Q: What does r2SCAN meta-GGA give for Zr8O3N in C2/m?
A: The B0 is 171 GPa.

Q: What does r2SCAN meta-GGA give for the LiCu2As2(11-2) surface in C2/m?
A: The surface energy per unit area is 0.5 J m-2.

Task: estimate the r2SCAN meta-GGA result for CaCeReH6 in F-43m.
Answer: ρ 6.22 g/cm³, energy relative to the most stable decomposition products -77 meV atom⁻¹ and energy of cohesion 3.67 eV per atom

Task: estimate the HSE06 hybrid DFT result for LaYTe3 in Fddd (carriers: holes).
Answer: smallest principal hole effective mass (HSE06) 0.34 m_e, HSE06-calculated hole mass mh along the highest-mass direction 0.74 m_e, assured DOS mass md* for holes from HSE06 0.42 m_e, hole Fermi surface complexity factor (HSE06) 0.8, assured valence-band Fermi surface complexity factor Nv*K* from HSE06 0.8 and min[E_VB1(k) − E_VB2(k)] for the top two valence bands near the VBM (HSE06) 0.09 eV

Q: What does HSEsol give for SrCd23Be6Se30 in P1?
A: The calculated energy band gap is 1.9 eV.

Task: estimate the HSE06 hybrid DFT result for Sr2Zn3O5 in Immm.
Answer: net magnetization 0.0 μ_B/atom

Q: What does r2SCAN+rVV10 give for Ni2MnTe3 in P63/mmc?
A: The maximum atomic magnetic moment μ_max is 4.18 μB, the spontaneous magnetization is 0.00 T, the magnitude of the spin polarisation P at the Fermi energy is 0.00 % and the min(E_non-FM) − EFM is -45 meV per magnetic atom.

Q: What does RPBE give for HoNiAl4 in Cmcm (remark: −0.55 eV on another face)?
A: The H adsorption energy (RPBE) is -0.15 eV.

Task: estimate the DFT-LDA result for Hg4CdSe5 in I-4m2.
Answer: average volume per atom 28 A^3/atom

Task: estimate the r2SCAN meta-GGA result for rocksalt lithium bromide in Fm-3m.
Answer: B0 28 GPa
In the lab, it shows a bulk modulus of 26.3 GPa (4.2 K).

Q: What does HSE06 hybrid DFT give for NiCo8Rh15S32 in R-3m?
A: The calculated energy band gap is 0.3 eV.

Task: estimate the HSE06 hybrid DFT result for BiSbTe3 in R3m.
Answer: calculated smallest direct band-gap energy Eg,dir 0.64 eV

Q: What does r2SCAN+rVV10 give for AgMgGaTe3 in C222?
A: The average volume per atom is 31 A^3/atom.

Task: estimate the r2SCAN meta-GGA result for the GdHg5(10-10) surface in P-62m.
Answer: surface energy per unit area 0.5 J m-2

Task: estimate the DFT (PBEsol) result for CoNiSi4 in P4/mmm.
Answer: ΔEf -0.6 eV per atom

Task: estimate the r2SCAN meta-GGA result for Ca4MgAu in F-43m.
Answer: ρ 3.24 g/cm³, energy relative to the most stable decomposition products -1 meV atom⁻¹, energy of cohesion 2.61 eV per atom and DOS at the Fermi level 0.92 per eV per atom

Q: What does r2SCAN meta-GGA give for B2 ScCo?
A: The √⟨v_F²⟩ is 5.12 10⁵ m/s, the a-axis plasma frequency is 3.52 eV, the Drude plasma frequency for E ∥ b is 3.52 eV and the c-axis plasma frequency is 3.52 eV.

Q: What does QSGW give for cubic barium stannate in Pm-3m?
A: The calculated energy band gap is 4.2 eV.
Measurements on it find a band gap of 3.1 eV (perovskite).

Task: estimate the r2SCAN+rVV10 result for Y3AlSe6 in Cmc21.
Answer: average volume per atom 26 A^3/atom

Task: estimate the r2SCAN+U result for Ag2NiMnO4 in P2/c.
Answer: net magnetization 0.0 μ_B/atom

Task: estimate the TASK result for Ge2SiO6 in Ibam.
Answer: calculated TASK band gap indirectness (E_dir − Eg) 0.05 eV

Task: estimate the r2SCAN+rVV10 result for the tin ditelluride(111) surface in I4/mcm.
Answer: work function 4.9 eV

Q: What does r2SCAN+rVV10 give for AuSn3Se2 in I4/mmm?
A: The net magnetization is 0.0 μ_B/atom.

Task: estimate the r2SCAN meta-GGA result for LaInTeO6 in P-31c.
Answer: ρ 6.11 g/cm³, energy relative to the most stable decomposition products 11 meV atom⁻¹ and energy of cohesion 5.00 eV per atom

Q: What does r2SCAN meta-GGA give for a N interstitial in Zr3TiN4 in R-3m?
A: The E_bind (single N interstitial) is -2.92 eV, the ΔV on adding one N atom is 11.8 Å^3 and the change in total magnetic moment of the cell on adding one N atom is 0.00 μB.

Q: What does r2SCAN meta-GGA give for Ti4C3 in C2/m?
A: The ρ is 4.68 g/cm³, the energy relative to the most stable decomposition products is 116 meV atom⁻¹, the energy of cohesion is 6.77 eV per atom and the DOS at the Fermi level is 0.37 per eV per atom.

Task: estimate the an optimally tuned hybrid (PBE-based) result for Ag2HgSiS4 in I-42m.
Answer: tuned fraction of short-range exact exchange 26.7 % and spread of the Wannier function used for tuning 2.16 Å²

Task: estimate the derived from HSE06, and from the study of doping limits (r2SCAN, against HSE06's band edges) result for LiCaAs in F-43m.
Answer: width of the Fermi-level window between the doping limits -1.53 eV

Q: What does DFT-LDA give for B2 osmium monosilicide?
A: The B0 is 323 GPa.

Task: estimate the HSE06 with spin-orbit coupling where it matters, over all directions result for scandium vanadate in Cmcm.
Answer: average electron effective mass 1.11 m_e

Task: estimate the r2SCAN meta-GGA result for Zr3RuO in Cmcm.
Answer: B0 167 GPa

Q: What does r2SCAN+U give for Pb2MgTeO6 in C2/m?
A: The ΔEf is -1.7 eV per atom.